Ti6CSb (R-3) | GGA-PBEsol | volume: 16 Å³ per atom
Li4AgNBr2 (R-3m, No. 166) | PBE0-1/3 | volume: 16 Å³ per atom
Hg2La3 (I4/mmm, No. 139) | MS0 | volume: 30 Å³ per atom
PdNiHfMg (Cmm2, No. 35) | GGA-PBEsol | volume: 16 Å³ per atom
CuGeF6 (P-1, No. 2) | SevenNet-0 (machine-learned potential) | volume: 13 Å³ per atom
ZnSc2O4 (R3m, No. 160), under 4 GPa pressure | rigid-ion Morse (force field) | volume: 12 Å³ per atom
Ga2Sc (P6/mmm, No. 191) | r²SCAN | volume: 18 Å³ per atom [experiment: Ga2Sc (Imma): volume 18.06 Å³/atom (diffraction)]
ordered Cs0.5Rb0.5Li2As0.5P0.5 (Pmm2, No. 25) | PET-MAD-S 1.6+D3(BJ) (machine-learned potential) | volume: 24 Å³ per atom